First-principles data

In<sub>4</sub>AlP<sub>3</sub>As<sub>2</sub> (Cm, No. 8) was studied in PBE0, where its calculated band gap equals 2.08 eV. Within GGA-PBE, the (11-20) surface of InAlSb<sub>2</sub> (P3m1, No. 156) (thickness t = 4.5 Å) is found to have a calculated band gap of 1.49 eV. Within DFT-LDA, the (110) surface of FeNiP<sub>4</sub> (P2/m, No. 10) (thickness t = 5.0 Å) (remark: doubtful) is found to have a calculated band gap of 0.00 eV. The (100) surface of Cd<sub>4</sub>HgTe<sub>5</sub> (I-4, No. 82) (thickness t = 10.3 Å) was studied in GGA-PBEsol, where its calculated band gap equals 0.99 eV. Experiment gives bulk Cd4HgTe5 (alloy, F-43m) a band gap of 1.05 eV (300 K, optical transmission). The (100) surface of In2SeS (Pmn21) (6.1 Å film) was studied in HSE06@PBE, where its calculated band gap equals 1.28 eV. Within DFT-LDA, WC-type TaC is found to have a calculated band gap of 0.00 eV. Within HSE, the (010) surface of AlBN2 (Pmc21) (10.0 Å film) is found to have a calculated band gap of 3.13 eV. Within HSE06@PBE, the (11-20) surface of InGaPAs (R3m, No. 160) (thickness t = 10.4 Å) is found to have a calculated band gap of 1.57 eV.